zinc-blende CdTe (F-43m): calculated and measured properties

### C11
| source | value | notes |
|---|---|---|
| HSE06 | 51 GPa | calculated |
| TPSS | 45.54 GPa | calculated |
| PBE0 | 51.8 GPa | calculated |
| optB86b-vdW | 48.54 GPa | calculated |
| B3LYP | 46.6 GPa | calculated |
| r2SCANh | 52.5 GPa | calculated |
| revTPSS | 48 GPa | calculated |
| r2SCAN+D3 | 53 GPa | calculated |
| PBE+D3 | 49.56 GPa | calculated |
| PET-OMAD-S (machine-learned potential) | 51.54 GPa | calculated |
| PBEsol | 52.74 GPa | calculated |
| HSE06+D3 | 56.9 GPa | calculated |
| LDA | 58.46 GPa | calculated |
| PBE+D3(BJ) | 49.96 GPa | calculated |
| lab | 56.2 GPa | zinc blende, 77 K |

### Transverse speed of sound
| source | value | notes |
|---|---|---|
| PBE+D4 | 1.486 km/s | calculated |
| vdW-DF-cx | 1.437 km/s | calculated |
| PBE | 1.561 km/s | calculated |
| PET-OMat-S+D3(BJ) (machine-learned potential) | 1.295 km/s | calculated |
| LDA | 1.58 km/s | calculated |
| AM05 | 1.585 km/s | calculated |
| LDA+U | 1.58 km/s | calculated |
| r2SCAN | 1.583 km/s | calculated |
| RPBE | 1.483 km/s | calculated |
| PBEsol+D3(BJ) | 1.444 km/s | calculated |
| Stillinger-Weber (force field) | 1.843 km/s | calculated |
| PBEsol | 1.554 km/s | calculated |
| CHGNet 0.3.0 (machine-learned potential) | 0.654 km/s | calculated |
| PET-OMAD-S (machine-learned potential) | 1.528 km/s | calculated |
| lab | 1.7 km/s | zincblende, 300 K |

### Shear modulus
| source | value | notes |
|---|---|---|
| PBEsol | 14.06 GPa | calculated |
| CHGNet 0.3.0+D3(BJ) (machine-learned potential) | 1.83 GPa | calculated |
| HSE06 | 15 GPa | calculated |
| r2SCAN+D3(BJ) | 13.93 GPa | calculated |
| PET-MAD-S 1.6+D3(BJ) (machine-learned potential) | 10.67 GPa | calculated |
| r2SCAN | 14.1 GPa | calculated |
| revTPSS | 13 GPa | calculated |
| LDA | 15.09 GPa | calculated |
| r2SCAN+D3 | 13.9 GPa | calculated |
| PBE | 13.36 GPa | calculated |
| LDA+U | 15.01 GPa | calculated |
| MS2 | 14 GPa | calculated |
| PBE0 | 15.3 GPa | calculated |
| WC | 13.11 GPa | calculated |
| lab | 14 GPa | polycrystal, 298 K |
| lab | 14.2 GPa | - |

### TO phonon
| source | value | notes |
|---|---|---|
| LDA | 148 cm⁻¹ | calculated |
| PBE0 | 136 cm⁻¹ | calculated |
| PBE | 130 cm⁻¹ | calculated |
| PET-MAD, harmonic, on a structure that the potential relaxed and DFT didn't | 132 cm⁻¹ | calculated |
| r2SCAN+D4 | 139 cm⁻¹ | calculated |
| revPBE | 123 cm⁻¹ | calculated |
| r2SCAN | 136 cm⁻¹ | calculated |
| BEEF-vdW | 127 cm⁻¹ | calculated |
| r2SCAN+D3 | 140 cm⁻¹ | calculated |
| MS2 | 137 cm⁻¹ | calculated |
| PBEsol | 141 cm⁻¹ | calculated |
| r2SCANh | 137 cm⁻¹ | calculated |
| HSE06 | 135 cm⁻¹ | calculated |
| PBE+D3 | 141 cm⁻¹ | calculated |
| lab | 140 cm⁻¹ | single crystal, 293 K, polished on pitch, infrared reflectivity |
| lab | 141 cm⁻¹ | zincblende, approximate, fundamental infrared lattice vibration |
| lab | 138 cm⁻¹ | - |
| lab | 144.7 cm⁻¹ | - |

### Electronic dielectric constant
| source | value | notes |
|---|---|---|
| RPBE | 8.81 | calculated |
| r2SCAN+D3 | 7.49 | calculated |
| r2SCAN, on the r2SCAN+rVV10 structure | 7.49 | calculated |
| r2SCAN and r2SCAN+rVV10 | 7.49 | calculated |
| HSE06+D3 | 7.01 | calculated |
| PBEsol | 9.06 | calculated |
| r2SCAN, on the structure from r2SCANh | 7.52 | calculated |
| r2SCAN | 7.49 | calculated |
| PBE0 | 6.96 | calculated |
| PBE | 9.05 | calculated |
| revPBE | 8.86 | calculated |
| LDA | 9.29 | calculated |
| HSE06 | 7.04 | calculated |
| r2SCAN0 | 6.58 | calculated |
| lab | 7.2 | zincblende, 300 K |
| lab | 7.1 | - |
| lab | 6.9 | 298 K |
| lab | 7.13 | - |

### C12
| source | value | notes |
|---|---|---|
| PBE | 29.99 GPa | calculated |
| optB88-vdW | 32.35 GPa | calculated |
| HSE06 | 32.6 GPa | calculated |
| revPBE+D3(BJ) | 38.9 GPa | calculated |
| PBE0 | 33.2 GPa | calculated |
| LDA | 40.08 GPa | calculated |
| WC | 36.34 GPa | calculated |
| revTPSS | 32.4 GPa | calculated |
| RPBE | 24.9 GPa | calculated |
| MACE-MPA-0+D3(BJ) (machine-learned potential) | 34.85 GPa | calculated |
| SevenNet-0 (machine-learned potential) | 30.12 GPa | calculated |
| CHGNet 0.3.0 (machine-learned potential) | 26.09 GPa | calculated |
| r2SCAN | 34.9 GPa | calculated |
| LDA+U | 40.01 GPa | calculated |
| lab | 36.8 GPa | 298 K |
| lab | 36.5 GPa | single crystal, 293 K, ultrasonic |
| lab | 37.4 GPa | 293 K |
| lab | 36.9 GPa | 300 K |